HfV$_2$O$_4$ [I4$_1$/amd, no. 141] | mBEEF | max. atomic spin moment m$_s$: 2.431 Bohr magnetons
InCu$_3$S$_2$ [C2/m, no. 12] | LDA | V/N: 16.4 A^3/atom
ZnAlBS4 [I-4] | LDA+U | electron band mass: 0.54 m0
CsNaMg2As2 [P4mm] | HSE06 | lowest ω$_{opt}$(Γ) (< 0 if imaginary): 57.62 cm⁻¹
InGa$_2$AsSb$_2$ [P3m1, no. 156], -4.5% biaxial strain in the (10-10) plane, other dimensions held | MACE-MPA-0 (machine-learned potential) | elastic strain energy: 46.70 meV/atom | half-trace of the in-plane stress tensor (compression negative): -6.060 GPa
Au4SnIn [Cmmm] | PET-OMat-S (machine-learned potential) | V/N: 20.4 A^3/atom
MoPtS$_2$Se$_2$ [P-6m2, no. 187] | BEEF-vdW (remark: doubtful: it relaxed to a cell whose proportions differ from the given one's by over 8%) | lowest ω$_{opt}$(Γ) (< 0 if imaginary): -53.45 cm⁻¹
In$_2$AlGaS$_4$ [Cm, no. 8], -0.5% biaxial strain in the (010) plane | r²SCAN+SOC | elastic strain energy: 0.295 meV/atom | half-trace of the in-plane stress tensor (compression negative): -0.398 GPa
Nb3Co2Al3 [P-62m] | LDA | magnetic moment: 0.00 μB per atom
CdGeO3 [R-3c] | BEEF-vdW | V/N: 10.9 A^3/atom; vs experiment: CdGeO3 (C2/c): volume 13.41 Å³/atom (diffraction)
Cu$_4$Zn$_2$Si$_2$Se$_7$S [Pm, no. 6] | PET-OMAD-S (machine-learned potential) | VRH shear modulus G: 30.89 GPa | Young's modulus (Voigt–Reuss–Hill average): 80.97 GPa | maximum zone-centre vibrational frequency of the computational cell: 450.4 cm⁻¹ | excess enthalpy over a mechanical mixture of Pmn21 Cu$_2$ZnSiS$_4$ and Pmn21 Cu$_2$ZnSiSe$_4$: 0.325 meV/atom | Poisson's ratio (Voigt–Reuss–Hill average): 0.310 | longitudinal acoustic velocity (polycrystalline average): 4.628 km s⁻¹
SrHfF$_6$ [R-3m, no. 166] | PET-MAD-S 1.6+D3(BJ) (machine-learned potential) | V/N: 13.9 A^3/atom; vs experiment: SrHfF6 (P21/c): volume 15.94 Å³/atom (293 K, diffraction)
Rb$_3$AuSeS [R3c, no. 161] | LDA | electron band mass: 0.40 m0
Hf$_8$Rh$_2$AgAu [I4/mmm, no. 139], -1% biaxial strain in the (110) plane | HSE06 | V/N: 19.5 A^3/atom
FePb2 [I4/mcm] | HSE06 (remark: doubtful) | formation energy from the elements: 0.19 eV atom⁻¹
Sc$_2$GeTe$_4$ [R-3m, no. 166] | rVV10 (remark: without LO-TO splitting) | top zone-centre optical mode: 226 cm⁻¹
F [R-3m, no. 166] | HSE06+D3 (remark: doubtful: two programs disagree under rVV10) | a-axis length: 3.165 Å | c-axis lattice parameter: 10.93 Å | mean distance to the closest neighbouring atom: 1.389 Å
CdBe3S3Se [Pmm2], -3% uniaxial strain along [100] | DD-RSH-CAM | computed smallest direct gap: 4.151 eV
CdI2-type SiS2 [P-3m1], +3% biaxial strain in the (0001) plane | MACE-MPA-0+D3(BJ) (machine-learned potential) | lowest ω$_{opt}$(Γ) (< 0 if imaginary): 218.4 cm⁻¹
TaPt$_6$Si$_4$ [P-6m2, no. 187] | PBEsol (remark: without LO-TO splitting) | top zone-centre optical mode: 468 cm⁻¹
Ba$_3$Sc$_2$Cu$_2$O$_5$Te$_2$ [I4/mmm, no. 139] | PBEsol | electron band mass: 0.34 m0
K$_2$AlTlTe$_4$ [I-42m, no. 121] | BEEF-vdW | V/N: 36.1 A^3/atom
FeCo$_4$Pd [P3m1, no. 156] | EAM (force field) (remark: without LO-TO splitting) | top zone-centre optical mode: 303 cm⁻¹
NiCu$_3$Mg$_2$ [P-3m1, no. 164] | HSE06 | V/N: 14.2 A^3/atom
CaSnO$_3$ [Cmcm, no. 63], +1% uniaxial strain along [100] | PBEsol | lowest ω$_{opt}$(Γ) (< 0 if imaginary): 83.99 cm⁻¹ | average electronic part of the relative permittivity: 4.368 | zero-frequency electronic refractive index (directional average): 2.090
KAsS$_2$ [P-3m1, no. 164] | HSE06 (remark: without LO-TO splitting) | top zone-centre optical mode: 289 cm⁻¹
CsSnH$_2$Br [Cm, no. 8] | PBEsol | electron band mass: 0.52 m0
BaPbC4N4S4 [C2] | optB88-vdW | computed energy gap: 2.90 eV
CuGa$_2$AsTe$_2$ [I-4m2, no. 119] | PBEsol | lowest ω$_{opt}$(Γ) (< 0 if imaginary): 50.71 cm⁻¹ | average lattice thermal conductivity at 300 K: 13.25 W/(m·K) | lattice thermal conductivity perpendicular to the c axis at 300 K: 14.60 W/(m·K) | average κ$_L$ at 300 K (isotopically pure): 13.59 W/(m·K)
AlB2 [P6/mmm] | PBEsol | mean density of states in a window of roughly ±0.4 eV centred on E$_F$: 0.125 states/eV per atom | intraband plasma frequency ω$_p$ (isotropic average): 9.039 eV | unscreened plasma energy in the basal plane: 8.357 eV | c-axis Drude plasma frequency: 10.27 eV | directionally averaged resistivity–mean free path product: 8.999 10⁻¹⁶ Ω m² | basal-plane resistivity scaling figure of merit (ρ$_{0λ}$): 10.83 10⁻¹⁶ Ω m²
MgCd$_4$S$_5$ [R3m, no. 160] | r²SCAN+rVV10 | V/N: 24.5 A^3/atom
Li$_3$Bi [Immm, no. 71] | PET-OMAD-S (machine-learned potential) | VRH shear modulus G: 19.17 GPa | Young's modulus (Voigt–Reuss–Hill average): 46.72 GPa | maximum zone-centre vibrational frequency of the computational cell: 373.2 cm⁻¹ | Poisson's ratio (Voigt–Reuss–Hill average): 0.219 | longitudinal acoustic velocity (polycrystalline average): 3.203 km s⁻¹ | aggregate shear-wave velocity V$_S$: 1.922 km s⁻¹